trigonal NaNb2TeSe3 (#156); r2SCAN+rVV10; barrier to sliding 1.93 meV/Å²; barrier to sliding, at the harder gap if there are two 1.93 meV/Å²
tetragonal Ba2CuScO4 (#123); r2SCAN+rVV10; bulk modulus 101 GPa
CuAu-type In0.5Ga0.5As; G0W0 from r2SCAN; calculated band gap by G0W0 0.70 eV [measured: In0.5Ga0.5As (alloy, F-43m): band gap = 0.81 eV]
rhombohedral YB (#166); r²SCAN; bulk modulus 82 GPa
orthorhombic Ag(C6H6)(ClO4) (#63); r2SCAN+rVV10; formation energy -0.06 eV per atom
monoclinic Zn2InSb5 (#8); RPBE (remark: on (11−1)); double layer's capacitance in RPBE 16.2 μF/cm²; potential of zero charge in RPBE -0.65 V
Bi2Fe4O9 (Pbam), (110) surface, on: cation; r2SCAN+U (remark: with the H2O split); adsorption energy of H2O on a metal or metalloid ion -2.07 eV; adsorption energy of H2O on a metal or metalloid ion less that of NH3 -0.54 eV
orthorhombic SrSiN2 (#64); r²SCAN; volume 13.7 Å³ per atom [measured: SrSiN2 (P21/c): volume = 13.81 Å³/atom (diffraction)]
cubic Ca4Ru6O19 (#197); r²SCAN; largest atomic moment 1.34 μB; magnetisation 0.00 T; lead of parallel spins over the best other order -164 meV per magnetic atom
monoclinic Pd5Se (#12); r²SCAN; volume 15.4 Å³ per atom
Hg15Cd16WO16Se16 (P1); r²SCAN; volume 21.7 Å³ per atom
orthorhombic BaZn2O3 (#71); r2SCAN+rVV10; density 6.65 g/cm³; energy above competing phases 3 meV/atom; cohesive energy 4.43 eV/atom